Simulation summary

Crystal, Symmetry, System, Functional, Average volume per atom [Å³/atom], lab value
K2TlCl3, Immm, +1.5% biaxial strain in the (100) plane, hybrid DFT (HSE06), 33.4, -
Ga3AsSb2, Imm2, -, DFT (PBEsol), 26.5, -
F, I4/m, at 2 GPa, rVV10, 13.1, -
SnGe₄, R3m, -, PET-OMat-S (machine-learned potential), 26.4, -
MgZn₂O₃, P3m1, +1% biaxial strain in the (0001) plane, DFT (PBEsol), 12.0, -
Y₂RuNiZn, Imm2, -2% biaxial strain in the (001) plane, DFT (r2SCAN), 18.7, -
BaNi₂Si₂N, I4/mmm, -, hybrid DFT (HSE06), 15.4, -
VW, Pm-3m, -, DFT (r2SCAN), 14.4, -
GaAl₆P₇, I-4m2, -, DFT (PBEsol), 20.4, -
RuCu3, Pm-3m, -, hybrid DFT (HSE06), 12.4, -
VOsSb, F-43m, -, AM05, 18.1, -
CsGaTe₂, C2/c, -, DFT (PBEsol), 39.2, -
γ-Si3N4, Fd-3m, +0.8% uniaxial strain along [001], GFN1-xTB (tight binding), 9.1, "unstrained Si3N4 (P63/m): volume = 10.39 Å³/atom (200 K, diffraction)"
CaCdAl₈O₁₄, C2, -0.75% uniaxial strain along [010], DFT (PBEsol), 12.3, -
Tl₂HSBr, P2₁/m, -1% uniaxial strain along [100], DFT (PBEsol), 25.2, -
scheelite SrWO₄, I4₁/a, +1.6% uniaxial strain along [110], r²SCAN+D3(BJ), 14.6, -
LiCdP, R-3m, -, PET-OMAD-S+D3(BJ) (machine-learned potential), 17.7, -
NbRu₅, Cmmm, -, DFT (r2SCAN), 14.3, -
CaAgO2, C2/m, -, DFT (PBEsol), 13.1, -
Ba2CdGa2O6, C2/m, -, HISS, 16.0, -
PbCdSe₂, R3m, -, MACE-MPA-0 (machine-learned potential), 34.9, -
CdAg5, P4/mmm, -, DFT (r2SCAN), 17.8, -
wurtzite AlN, P63mc, -1.5% biaxial strain in the (11-20) plane, DFT-LDA, 10.1, unstrained AlN (P63mc): volume = 10.43 Å³/atom (diffraction)
Pd2PtSn4, C2/m, -, DFT (PBEsol), 20.3, -
Zr₂NbCo₂, Immm, -, hybrid DFT (HSE06), 16.6, -
GaIn₄P₂As₃, Imm2, +1% biaxial strain in the (001) plane, hybrid DFT (HSE06), 26.4, -
AuScS₂, R-3m, -, SG4, 22.0, -
CuNi₂Sn, P4/mmm, -, DFT (PBEsol), 12.8, CuNi2Sn (Fm-3m): volume = 13.05 Å³/atom (diffraction)
Rb₄Na₂PAs, P-6m2, -, r²SCANh, 34.8, -
Be₂Si₂Bi₃Sb, C2, -, DFT (r2SCAN), 26.5, -
Cu₂ScGaS₄, I-4, -, hybrid DFT (HSE06), 20.1, -
TiTe₃, P2₁/m, -, r²SCAN+D3(BJ), 27.0, -